First-principles data

When MnP-type NiGe is calculated with r2SCAN, the maximum distance from Ni to its first-shell neighbors is 2.815 Å.

We ran PBEsol on orthorhombic CdSnO2 in #31 and found that its formation energy from the elements is -1.07 eV/atom.

When tetragonal FePt3Pd12 in #123 (under 2.5 GPa pressure) is calculated with PBEsol+DMFT, the maximum long-time d-shell magnetic moment in the paramagnetic phase is 3.087 μB and the largest instantaneous d-shell magnetic moment is 3.194 μB.

When orthorhombic IrCo6Ag5 in #65 is calculated with PBEsol+DMFT, the computed bandgap is 0.00 eV.

When rhombohedral Pb3SeO6 in #148 is calculated with HSE06, the electron effective mass is 0.52 m_0.

When tetragonal Ag3TlGa2Se6 in #82 is calculated with HSE06, the volumetric mass density is 5.961 g cm⁻³, the mean distance to the closest neighbouring atom is 2.507 Å, the unit-cell parameter a is 6.079 Å, the c is 34.41 Å and the mean bond length between the Tl site and its 4 nearest neighbours is 2.667 Å.

When FeSi in Pm-3m (+1.5% biaxial strain in the (111) plane) is calculated with r²SCAN+rVV10, the ΔE vs. the undeformed cell is 5.725 meV per atom and the average in-plane stress (tensile positive) is 6.086 GPa.

When rhombohedral BaScB2O6 in #148 (-1% [1-100] uniaxial strain) is calculated with r2SCAN, the mean density of states in a window of roughly ±0.2 eV centred on E_F is 0.490 states/eV per atom, the ΔE vs. the undeformed cell is 0.639 meV per atom and the uniaxial stress σ (positive in tension) is -1.320 GPa.

We ran PBEsol+D3(BJ) on Bi2O2Se in I4/mmm (-1.5% uniaxial strain along [100]) (remark: doubtful: the result may have an error that comes from the set-up or the analysis) and found that its electron effective mass is 0.16 m_0. Experiment gives unstrained Bi2O2Se (body-centred tetragonal, I4/mmm) an electron mass of 0.14 m_e (single crystal, in the basal plane, 10 K, ARPES).

We ran HSE06+BSE on triclinic C4H8N3O4P in #1 and found that its ground-state direct-exciton binding energy is 1.909 eV, its energy of the first bright exciton is 2.995 eV and its 589 nm refractive index with excitonic contributions included is 1.833.

We ran mBEEF on Sn3SeTe2 in I4/mmm (at 2 GPa) and found that its cell volume per atom is 29.0 A^3/atom.

We ran MS-PBEl on orthorhombic HfO2 in #60 (-0.75% [001] uniaxial strain) and found that its computed smallest valence-to-conduction band gap at the same k-point is 5.047 eV. As measured, unstrained HfO2 (phase not stated) has a smallest direct gap of 5.9 eV.

When monoclinic Cd2Zn6SeSTe6 in #8 is calculated with GW (G₀W₀@HSE06), the computed smallest valence-to-conduction band gap at the same k-point is 2.048 eV.

We ran HSE06 on monoclinic Ir2NiCu2Al5 in #8 (constrained to the Co2NiCu2Al5 lattice) and found that its computed bandgap is 0.00 eV.

We ran rev-vdW-DF2 on monoclinic ordered GeSe0.75Te0.25 in #6 (-1.6% [010] uniaxial strain) and found that its cell volume per atom is 24.7 A^3/atom.

We ran r2SCAN on HfZr2Mg3 in I4/mmm and found that its mean density of states in a window of roughly ±0.4 eV centred on E_F is 0.673 states/eV per atom.

We ran rev-vdW-DF2 on rhombohedral Pt3NiS8 in #166 (+2.4% (10-10) biaxial strain, out-of-plane dimension fixed) (remark: doubtful: the gap is so narrow that the bands may be crossed or inverted) and found that its computed smallest valence-to-conduction band gap at the same k-point is 0.302 eV.

We ran MS0 on MgPt2Al in P4/mmm and found that its cell volume per atom is 14.7 A^3/atom.

We ran rev-vdW-DF2 on orthorhombic PbSi4C7 in #38 and found that its computed bandgap is 0.00 eV.

We ran PBEsol on Mg6SnO8 in Fm-3m (-1.5% biaxial strain in the (001) plane) and found that its ΔE vs. the undeformed cell is 4.149 meV per atom and its average in-plane stress (tensile positive) is -4.113 GPa.

We ran LDA on hexagonal RbTlSc2S4 in #187 and found that its computed bandgap is 1.06 eV.

We ran PET-MAD-S 1.6 (machine-learned potential) on delafossite CuGaO2 in R-3m (+1.12% shear strain between [1-100] and [0001]) and found that its ΔE vs. the undeformed cell is 0.142 meV per atom and its stress in shear is 0.384 GPa.

We ran r²SCAN+rVV10 on tetragonal Li2BaSiO4 in #121 ((100) biaxial strain, ε = -2%) and found that its cell volume per atom is 12.0 A^3/atom. Measurements on unstrained Li2BaSiO4 (P63cm) find a volume of 12.55 Å³/atom (298 K, diffraction).

When orthorhombic NiSe in #63 is calculated with SCAN, the mean density of states in a window of roughly ±0.4 eV centred on E_F is 0.658 states/eV per atom.

When C7H8N4Te in P21 is calculated with r²SCAN+D4 (remark: doubtful: it includes the strain energy of another functional's geometry), the formation energy from the elements is -0.01 eV/atom.

We ran SCAN+rVV10 on hexagonal AuCuFe2O4 in #187 and found that its mean density of states in a window of roughly ±0.2 eV centred on E_F is 0.322 states/eV per atom, its spin polarization near the Fermi level is -62.64 % and its maximum atom-resolved spin moment is 4.105 μB.

We ran HISS on orthorhombic Sr4In2Zn6Sn3Ge5 in #42 (+1.5% (001) biaxial strain, out-of-plane dimension fixed) and found that its mean density of states in a window of roughly ±0.4 eV centred on E_F is 0.156 states/eV per atom.

We ran LDA on NiCo5Ge3 in P63/mcm (at 6 GPa) and found that its computed bandgap is 0.00 eV.

When K2SrPbI6 in Fm-3m is calculated with HSE06, the electron effective mass is 0.33 m_0.

We ran PBEsol on monoclinic CdSiO3 (-1% [010] uniaxial strain) and found that its unit-cell parameter a is 7.000 Å, its unit-cell parameter b is 7.208 Å, its c is 15.12 Å, its volumetric mass density is 4.944 g cm⁻³, its mean distance to the closest neighbouring atom is 1.744 Å and its shortest O nearest-neighbour distance is 1.603 Å. Experimentally, CdSiO3 (P21/c) has a = 6.946, b = 7.256, c = 15.07 Å (on the paper's own axes). Experimentally, unstrained CdSiO3 (P21/c) has a density of 4.928 g/cm³.

When orthorhombic Sr4TaSbN2O6 in #38 is calculated with rSCAN, the computed bandgap is 3.27 eV.

We ran LAK on trigonal Li2AgF3 in #164 (under 3 GPa pressure) (remark: doubtful: the cell isn't fully relaxed) and found that its electron effective mass is 1.17 m_0.